DFT results

AlBNP in Pmc21, (001) biaxial strain, ε = +3% by PBEsol+D3(BJ) → calculated direct gap E_g,dir 0.593 eV
B-type Sc2O3 in C2/m, +1.5% uniaxial strain along [001] by r2SCAN+rVV10 → volume per atom 11.1 Å³ per atom; vs lab value: unstrained Sc2O3 (Ia-3): volume 11.89 Å³/atom (296 K, diffraction)
Li2Na2Cs4TeSe3 in Fmm2, at p = 3 GPa by DFT (r2SCAN) → minimum optical phonon frequency ω_min at the Γ point (imaginary modes negative) 50.16 cm⁻¹
LiLa2AuO2Te2 in P-4m2, +0.75% biaxial strain in the (001) plane by MS-B86bl → strain energy per atom 0.596 meV atom⁻¹, average in-plane stress (tensile positive) 0.819 GPa
orthorhombic tungsten(VI) oxide in Pbcn by r2SCAN-L → calculated direct gap E_g,dir 1.669 eV; vs lab value: WO3 (P21/c): smallest direct gap 3.5 eV (direct optical gap, photoelectrochemical)
B19 TiPd in Pmma by DFT (r2SCAN) (remark: without LO-TO splitting) → maximum zone-center phonon frequency (no LO-TO splitting) 244 cm⁻¹
NaBZrO4 in I-4 by MACE-MPA-0 (machine-learned potential) → incompressibility 47 GPa
In2S2Se in I41md by hybrid DFT (HSE06) → calculated band gap 2.70 eV
Cu3Ti in Pmmn, under uniaxial strain of -1.5% in the [100] direction by PET-OMAD-S (machine-learned potential) → minimum optical phonon frequency ω_min at the Γ point (imaginary modes negative) 107.3 cm⁻¹
Zn3PdNi2Rh3Al3 in Imm2 by AM05 (remark: doubtful: it includes the strain energy of another functional's geometry) → formation energy per atom -0.66 eV per atom
RbNa2PS4 in I-42m by DFT (r2SCAN) → CBM effective mass 0.74 m₀
Ti4NiPd in Cmmm, on the lattice of Ti4PdAu by DFT-LDA → calculated band gap 0.00 eV
Pd3W in P63/mmc by HSEsol → calculated band gap 0.00 eV
PtPdCd2Ca in Cmcm by HSEsol → volume per atom 21.0 Å³ per atom
B3 lithium chloride by DFT (r2SCAN) → calculated band gap 6.81 eV; vs lab value: LiCl (Fm-3m): optical gap 8.6 eV (lowest absorption peak)
monocalcium aluminate in Cmcm by DFT (r2SCAN) → total (electronic + ionic) dielectric constant 29.7
Mg4RbP3 in P4/mmm by hybrid DFT (HSE06) → calculated band gap 1.98 eV
AlVCl6 in R-3 by hybrid DFT (HSE06) → total magnetic moment per atom 0.25 μB per atom
GaInSb in P63/mmc by DFT (PBEsol) → volume per atom 23.6 Å³ per atom
CdZnP4 in Pc, under +3% shear between [010] and [001] by DFT (r2SCAN) (remark: without LO-TO splitting) → maximum zone-center phonon frequency (no LO-TO splitting) 469 cm⁻¹
LiNbO3-type magnesium metatitanate in R3c, under uniaxial strain of +2% in the [11-20] direction by rigid-ion Morse (force field) → strain energy per atom 3.428 meV atom⁻¹, uniaxial tensile stress (negative in compression) 5.372 GPa
TaYC2 in R-3m by r2SCAN+SOC → formation energy per atom -0.69 eV per atom
InSrF6 in Fm-3m by PET-MAD-S 1.6 (machine-learned potential) (remark: without LO-TO splitting) → maximum zone-center phonon frequency (no LO-TO splitting) 524 cm⁻¹
HgCd2MgSSe3 in Pm by LDA+SOC (remark: doubtful: it includes the strain energy of another functional's geometry) → alloy formation enthalpy from the Amm2 parent compounds Cd3HgSSe3 and Mg3HgSSe3 0.247 meV atom⁻¹
MoNbTi3Si3 in P4mm, in the Ti3NbMoAl3 lattice by optB86b-vdW → calculated band gap 0.00 eV
Ga5In2P7 in R3m by MACE-MPA-0+D3(BJ) (machine-learned potential) → elastic modulus C44 31.47 GPa, Poisson's ratio (Voigt–Reuss–Hill average) 0.297, estimated Vickers hardness (empirical correlation) 5.537 GPa, polycrystalline P-wave velocity 5.419 km/s, polycrystalline shear wave velocity 2.914 km/s, Θ_D (elastic) 346.5 K
AlGa2P2As in I-4m2, (001) biaxial strain, ε = -2.25% by hybrid DFT (HSE06) → calculated direct gap E_g,dir 2.414 eV
B3 beryllium telluride, under +0.75% shear between [110] and [001] by MACE-MPA-0+D3(BJ) (machine-learned potential) → strain energy per atom 0.211 meV atom⁻¹, shear component of the stress tensor 0.401 GPa
GaNa3P2O8 in C2/m by DFT (r2SCAN) → mass per unit volume 3.532 g/cc, mean nearest-neighbour distance 1.720 Å, lattice parameter a 8.367 Å, b-axis lattice constant 5.284 Å, lattice parameter c 6.990 Å, lattice angle β of the conventional cell 90.63 degrees
Y2NBi in P4/nmm by HSE12+SOC → volume per atom 23.2 Å³ per atom
ZnPt4 in I4/m by MACE-MPA-0 (machine-learned potential) → minimum optical phonon frequency ω_min at the Γ point (imaginary modes negative) 78.85 cm⁻¹
AgRbSeTe2 in C2/c by vdW-DF3-opt2 → DOS within ~0.4 eV of E_F 0.267 states/eV per atom